Volume: calculated and measured

### C20H18N2O8 (P-1)
| source | value | notes |
|---|---|---|
| lab | 9.54 Å³/atom | 291 K, diffraction |
| lab | 9.98 Å³/atom | 296 K, diffraction |
| lab | 9.75 Å³/atom | 293 K, diffraction |
| lab | 9.65 Å³/atom | 293 K, diffraction |
| r2SCAN+rVV10 | 9.12 Å³/atom | calculated |

### HoPd2Ge2 (I4/mmm)
| source | value | notes |
|---|---|---|
| lab | 17.78 Å³/atom | diffraction |
| GGA-PBE | 18.46 Å³/atom | calculated |
| r²SCAN | 17.99 Å³/atom | calculated |

### KAu4Sn2 (I-4c2)
| source | value | notes |
|---|---|---|
| lab | 22.86 Å³/atom | diffraction |
| r²SCAN | 23.64 Å³/atom | calculated |

### C6H8O2N3Cl (P21/c)
| source | value | notes |
|---|---|---|
| lab | 10.38 Å³/atom | 298 K, diffraction |
| r2SCAN+rVV10 | 9.47 Å³/atom | calculated |
| r2SCAN+D4 | 9.71 Å³/atom | calculated |

### (C2H6OS)(CHBr3) (Cc)
| source | value | notes |
|---|---|---|
| lab | 15.42 Å³/atom | 225 K, diffraction |
| r2SCAN+rVV10 | 14.25 Å³/atom | calculated |

### C9H8N2O (P-1)
| source | value | notes |
|---|---|---|
| lab | 9.82 Å³/atom | 293 K, diffraction |
| lab | 9.43 Å³/atom | 293 K, diffraction |
| r2SCAN+rVV10 | 9.03 Å³/atom | calculated |
| rVV10 | 8.88 Å³/atom | calculated |
| HSE06+D3(BJ) | 9.133 Å³/atom | calculated |

### GdCu(SeO3)2Cl (P-1)
| source | value | notes |
|---|---|---|
| lab | 15.25 Å³/atom | diffraction |
| r2SCAN+U | 15.37 Å³/atom | calculated |
| r²SCAN | 15.38 Å³/atom | calculated |

### Te (P3121)
| source | value | notes |
|---|---|---|
| lab | 33.99 Å³/atom | diffraction |
| lab | 33.94 Å³/atom | diffraction |
| lab | 34.00 Å³/atom | diffraction |
| lab | 33.77 Å³/atom | diffraction |
| DFT-LDA | 31.05 Å³/atom | calculated |
| GGA-PBEsol | 32.03 Å³/atom | calculated |
| GGA-PBE | 33.99 Å³/atom | calculated |

### C8H6N6NiZn (C2/c)
| source | value | notes |
|---|---|---|
| lab | 13.96 Å³/atom | 291 K, diffraction |
| r2SCAN+rVV10 | 12.92 Å³/atom | calculated |

### C18H10Ca2CuO14 (P-1)
| source | value | notes |
|---|---|---|
| lab | 10.48 Å³/atom | 296 K, diffraction |
| r2SCAN+rVV10 | 10.1 Å³/atom | calculated |

### Cs2MnBr4 (Pnma)
| source | value | notes |
|---|---|---|
| lab | 38.27 Å³/atom | diffraction |
| r2SCAN+U+rVV10 | 38.07 Å³/atom | calculated |
| r2SCAN+rVV10 | 37.77 Å³/atom | calculated |

### C4H9CaCl2N3O11 (P-1)
| source | value | notes |
|---|---|---|
| lab | 10.92 Å³/atom | 296 K, diffraction |
| r2SCAN+rVV10 | 10.17 Å³/atom | calculated |